Calculated properties

When a neutral S-on-Hg antisite in Cd2HgS3 (P63mc) (36-atom cell) is calculated with DFT (PBEsol), the calculated largest gap near EF is 0.514 eV and the calculated ε(lowest unoccupied) − ε(highest occupied) is 0.514 eV.

When ruthenium replacing iridium (site 1 of 2) in Ir2 P2 Sr1 (P32) (site fraction 1/18) is calculated with HSE06 hybrid DFT, the calculated largest gap near EF is 0.562 eV and the calculated ε(lowest unoccupied) − ε(highest occupied) is 0.000 eV.

When undoped Au1 I4 O12 Rb1 (C2) is measured, the band gap is 2.5 eV. When a neutral vacancy on the iodine sublattice (site 2 of 2) in Au1 I4 O12 Rb1 (C2) (periodic cell with 36 atoms) is calculated with DD-PBE0, the calculated largest gap near EF is 4.250 eV, the calculated ε(lowest unoccupied) − ε(highest occupied) is 4.250 eV and the total spin magnetic moment of the cell is 1 Bohr magnetons.

When Al11 Ga4 Ge1 Sb16 (C2) is calculated with HSE06 hybrid DFT, the calculated largest gap near EF is 0.705 eV and the calculated ε(lowest unoccupied) − ε(highest occupied) is 0.000 eV.